Computed values

| crystal | symmetry | case | functional | remark | result | expt. |
|---|---|---|---|---|---|---|
| Ru3Co2Ni | P-3m1 | - | DFT (PBE) | doubtful | magnetization M 0.6 μB/atom | - |
| In2AlSb3 | P-3m1 | - | LDA (VWN) | - | N(E) within ~0.2 eV of E_F 0.582 states/eV per atom | - |
| CrB-type yttrium monosilicide | - | (100) in-plane biaxial strain of +2.4%, no out-of-plane cell relaxation | MS2 | - | N(E) within ~0.2 eV of E_F 0.522 states/eV per atom; ⟨v_F⟩ 4.488 10⁵ m/s | - |
| W3Mo4 | R-3m | - | optB88-vdW | - | formation energy from the elements 0.4 eV per atom | - |
| Cu3Ni | Pmmm, #47 | - | PET-OMat-S (machine-learned potential) | - | volume 11 Å^3/atom | - |
| FeCo2Pd | P4/mmm | - | DFT (PBEsol) | - | intraband plasma frequency ω_p (E ∥ c) 6.329 eV; orientation-averaged ρλ product 7.040 10⁻¹⁶ Ω m²; resistivity–mean free path product in the basal plane 7.234 10⁻¹⁶ Ω m²; ρλ along the c-axis 6.683 10⁻¹⁶ Ω m² | - |
| SnMn3 | P63/mmc, #194 | - | DFT (PBE) | - | magnetization M 1.3 μB/atom | - |
| GaScGeSiO7 | P1, #1 | - | DFT (PBEsol) | without LO-TO splitting | maximum zone-center phonon frequency (no LO-TO splitting) 1045 cm^-1 | - |
| MgGeSb2 | Pna21, #33 | biaxial ε_∥ = +1%, (001) plane | DFT (PBE) | - | reciprocal of the direction-averaged inverse hole effective mass 0.094 mₑ | - |
| Hf3CN2 | P2/m, #10 | - | DFT (PBEsol) | - | N(E) within ~0.4 eV of E_F 0.249 states/eV per atom | - |
| NaVS2 | P-3m1 | - | DFT (PBEsol) | - | volume 18 Å^3/atom | NaVS2 (R3m): volume = 16.98 Å³/atom (diffraction) |
| V2S5 | Cmmm | - | DFT (PBE) | - | N(E) within ~0.2 eV of E_F 0.516 states/eV per atom; electron spin polarization in an energy window around E_F 15.19 %; maximum atom-resolved spin moment 0.632 μ_B | - |
| YAlO3 | R-3c | - | DFT-LDA | - | calculated E_gap 5.0 eV | - |
| Cd2SSe | P-4m2 | +2% uniaxial strain along [100] | HSE06@PBE | - | calculated minimum direct band gap 1.470 eV | - |
| Al2CuPt | P21, #4 | shear strain of +1.2% between the [100] and [010] directions | DFT (PBE) | - | N(E) within ~0.2 eV of E_F 0.255 states/eV per atom | - |
| Ta2MgSrN4 | I-4m2, #119 | - | PET-OMat-S (machine-learned potential) | - | lowest ω_opt(Γ) (< 0 if imaginary) -110.0 cm^-1 | - |
| NbTa2VO8 | Cmm2, #35 | biaxial ε_∥ = -1%, (001) plane | DFT (PBEsol) | - | magnetization M 0.3 μB/atom | - |
| TiSiN2O | Cc, #9 | - | RPBE | - | calculated E_gap 2.6 eV | - |
| InAlN2 | P3m1 | at 10 GPa | HSE06@PBE | - | calculated E_gap 2.2 eV | Al0.5In0.5N (alloy, wurtzite, P63mc): optical gap = 2.56 eV (film, sputtered on sapphire, degenerate n-type 10^20-10^21 cm-3, Burstein-Moss shifted) |
| beta-lithium aluminide | - | biaxial ε_∥ = -2%, (111) plane | DFT (PBE) | - | lowest ω_opt(Γ) (< 0 if imaginary) 272.8 cm^-1 | - |
| Ga4InAs5 | I-4, #82 | - | revTPSS | - | volume 24 Å^3/atom | - |
| LuYSi2O7 | C2, #5 | biaxial ε_∥ = -0.8%, (001) plane | DFT (PBE) | - | reciprocal of the direction-averaged inverse hole effective mass 2.721 mₑ; strain energy 1.221 meV per atom; half-trace of the in-plane stress tensor (compression negative) -1.683 GPa | - |
| HgMnTe2 | P-4m2, #115 | - | MACE-MPA-0 (machine-learned potential) | not the ground state; without LO-TO splitting | maximum zone-center phonon frequency (no LO-TO splitting) 169 cm^-1 | - |
| scandium fluoride (ScF3) | P-3m1, #164 | at 12 GPa | RPBE | - | calculated E_gap 6.0 eV | - |
| GeGaSbTe4 | - | two-dimensional structure | DFT (PBEsol) | - | N(E) within ~0.2 eV of E_F 0.386 states/eV per atom | - |
| sodium metasilicate (Na2SiO3) | Cmc21, #36 | biaxial ε_∥ = +2%, (010) plane | DFT (PBEsol) | without LO-TO splitting | maximum zone-center phonon frequency (no LO-TO splitting) 992 cm^-1 | - |
| MoSSe | - | two-dimensional structure, biaxial strain ε_∥ = +1% | DFT (r2SCAN) | doubtful | EA 4.0 eV | - |
| Nb2S3Se | P3m1, #156 | biaxial ε_∥ = -2%, (0001) plane | PBE+D3(BJ) | - | volume 19 Å^3/atom | - |
| AlB3N2As2 | R3m | - | DFT (PBEsol) | - | volume 11 Å^3/atom | - |
| zincblende niobium nitride | - | - | DFT (PBE) | - | volume 14 Å^3/atom | NbN (Fm-3m): volume = 10.57 Å³/atom (diffraction) |
| Ga2SeS | - | two-dimensional structure, biaxial strain ε_∥ = +4% | DFT (r2SCAN) | doubtful | VBM depth below vacuum 6.0 eV | - |
| SbNbO4 | Cmmm, #65 | - | DFT (r2SCAN) | - | reciprocal of the direction-averaged inverse hole effective mass 0.797 mₑ | - |